| Crystal | Symmetry | System | Method | Remark | Mean atomic volume [Å³ per atom] | expt. |
|---|---|---|---|---|---|---|
| chalcopyrite GaAgSe2 | - | - | HSE06 | - | 25.1 | volume 24.26 Å³/atom (diffraction) |
| AgSbS3 | No. 63 | - | r²SCAN | - | 22.3 | - |
| zinc blende BiIn | - | - | optPBE-vdW | - | 40.5 | BiIn (P4/nmm): volume 29.88 Å³/atom (diffraction) |
| Al3Co2Ti | No. 123 | - | OFR2 | - | 12.7 | - |
| CdAuNi2 | No. 123 | +0.5% uniaxial strain along [100] | r²SCAN | - | 14.2 | - |
| Al6CuTi | No. 123 | - | EAM (force field) | - | 16.3 | - |
| Li2ClI | No. 122 | -1.5% biaxial strain in the (001) plane | r²SCAN | - | 25.9 | - |
| Mg4HgSe2Te3 | No. 160 | - | HSE06 | - | 31.1 | - |
| AuPd2Sn | P4/mmm | - | PET-OMat-S (machine-learned potential) | - | 17.3 | - |
| Cd2SrO3 | No. 71 | - | r²SCAN | - | 14.9 | - |
| NbScGe | No. 129 | - | r²SCAN | - | 19.0 | - |
| ZnPtHfMg | No. 216 | -0.75% biaxial strain in the (001) plane | HSE12s | - | 16.9 | - |
| CdCsSbCl6 | No. 149 | - | PET-OMat-S (machine-learned potential) | - | 36.8 | - |
| ZrSe2 | No. 166 | -0.75% biaxial strain in the (0001) plane | PET-OMat-S+D3(BJ) (machine-learned potential) | - | 24.8 | - |
| MnAuO2 | No. 12 | - | MACE-MPA-0 (machine-learned potential) | not the ground state | 13.4 | - |
| AlFrTe2 | No. 194 | - | mBEEF | - | 34.7 | - |
| MgLaNi2P2 | P-3m1 | - | r²SCAN | - | 16.0 | - |
| Ti3SSe5 | No. 156 | - | r2SCAN+rVV10 | - | 21.6 | - |
| wurtzite InN | P63mc | -2.4% uniaxial strain along [11-20] | HSE06 | - | 15.3 | unstrained InN (P63mc): volume 15.39 Å³/atom (diffraction) |
| InZnY2 | No. 225 | +0.5% biaxial strain in the (110) plane | PBEsol | - | 24.0 | - |
| Pd2Si3 | No. 194 | +1.2% uniaxial strain along [0001] | PBEsol | - | 15.6 | - |
| LiSr2NS | P4/mmm | - | PBEsol | - | 20.1 | - |
| Zr3MnO | Pm-3m | - | HSE06 | - | 17.6 | - |
| RuSc2PbO6 | No. 146 | +2% biaxial strain in the (0001) plane | HSE06 | - | 12.9 | - |